DFT results

| compound | space group | theory | volume per atom [Å³/atom] | measured |
|---|---|---|---|---|
| cubic Cs₂SiF₆ | Fm3̄m | LAK | 19.0 | volume = 19.52 Å³/atom (diffraction) |